According to SevenNet-l3i5 (machine-learned potential), rhombohedral AlF3 has a cell volume per atom of 11.5 Å^3/atom. In the lab, AlF3 (R-3c) shows a volume of 10.92 Å³/atom (diffraction). At the PBEsol level, rutile TiO2 (space group P42/mnm) (+2% uniaxial strain along [001]) shows a mean transverse normal strain of -0.683 %. According to rSCAN, Ga2AsSb (space group P3m1) (+3% biaxial strain in the (0001) plane) (remark: doubtful: it includes the strain energy of another functional's geometry) has a ΔE vs. the undeformed cell of 36.69 meV per atom. At the SevenNet-0 (machine-learned potential) level, Cs2LiLaF6 (space group Fm-3m) shows a longitudinal wave velocity of the polycrystalline aggregate of 3.131 km/s, an aggregate shear-wave velocity V_S of 1.413 km/s and a θ_D^el of 177.9 K. At the PBEsol level, Au2CuSn3 (space group R-3c) (at 1.5 GPa) shows a volume change of -1.552 %. At the MACE-MPA-0 (machine-learned potential) level, GeTiCSn (space group Pmm2) (remark: doubtful: it relaxed to a cell whose proportions differ from the given one's by over 8%) shows a lowest optical phonon frequency at Γ (imaginary shown as negative) of 62.51 cm-1. At the PET-OMat-S+D3(BJ) (machine-learned potential) level, ordered Mg0.25Zn0.75O (space group P3m1) (-3.6% biaxial strain in the (0001) plane) shows a ΔE vs. the undeformed cell of 21.48 meV per atom and a mean in-plane stress (negative in compression) of -8.066 GPa. According to PBEsol, Ba3GeS4 (space group Pm-3m) has a calculated direct gap E_g,dir of 1.361 eV. According to LDA, B6AsSb5 (space group P3m1) has a θ_D^el of 496.4 K. At the PBE level, TiSiO4 (space group F-43m) (+1.2% shear strain between [110] and [001]) shows a ΔE vs. the undeformed cell of 0.301 meV per atom and a τ_shear of 0.413 GPa. According to LDA, ZrNiSi2 (space group Pmn21) (-3% uniaxial strain along [001]) has an average DOS within approximately ±0.2 eV of the Fermi level of 0.275 states/eV per atom. At the PBE+D3(BJ) level, a freestanding sheet of GaSe shows a m_e* of 0.16 mₑ. At the PBE level, BaNi4Sn2 (space group I4/mcm) shows a cell length a of 8.051 Å and a c of 7.786 Å. According to PBE, NaNO3 (space group R3m) has a cell volume per atom of 12.9 Å^3/atom. Experiment gives NaNO3 (R-3c) a volume of 12.28 Å³/atom (diffraction). At the PBE level, La3V2B3C3 (space group P63/m) shows a cell volume per atom of 16.0 Å^3/atom. According to SevenNet-l3i5 (machine-learned potential), Ni9Al2Ge (space group P4/mmm) (+2.25% biaxial strain in the (100) plane, other dimensions held) has a ΔE vs. the undeformed cell of 13.99 meV per atom and a mean in-plane stress (negative in compression) of 8.361 GPa. According to PBE+D3(BJ), ZrWAg2S4 (space group P3m1) (at 1.5 GPa) has a cell volume per atom of 17.9 Å^3/atom. At the PBEsol level, Li2PtCd (space group F-43m) (on the lattice of Li2PtGa) shows an average DOS within approximately ±0.2 eV of the Fermi level of 0.280 states/eV per atom and an average electron speed at the Fermi level of 8.665 10⁵ m/s. At the PBEsol level, LiAsF6 (space group R-3) (-3% uniaxial strain along [11-20]) shows a lowest optical phonon frequency at Γ (imaginary shown as negative) of 92.03 cm-1, a mean clamped-ion dielectric constant of 2.087 and a direction-averaged n(0) of 1.445. According to PBEsol, Mg3ZnS3Se (space group Pmm2) (-2% biaxial strain in the (001) plane) has a longest S–X distance (X = first-shell neighbor) of 2.447 Å and a strain along the (001) plane normal of 2.725 %. At the PBEsol+U level, Ag3AuCl4 (space group P-43m) shows a m_e* of 0.18 mₑ. According to PBE, Mg2Zn2Si4P3N5 (space group P1) (+2% uniaxial strain along [100], other dimensions held) (remark: doubtful) has a m_h* (harmonic average over directions) of 2.412 mₑ. At the r2SCAN level, CO2 (space group P6222) shows a cell length a of 4.246 Å, a c of 4.623 Å, a crystal density of 3.036 g/cm^3, an average nearest-neighbour interatomic distance of 1.384 Å, a shortest center-to-vertex distance in the C coordination polyhedron of 1.384 Å and a longest C–X distance (X = first-shell neighbor) of 1.384 Å. As measured, CO2 (cubic, Pa-3) has a density of 1.56 g/cm³ (194 K). According to r2SCAN+rVV10, PbVCSn (space group Pmm2) (remark: doubtful) has an average electron speed at the Fermi level of 3.276 10⁵ m/s.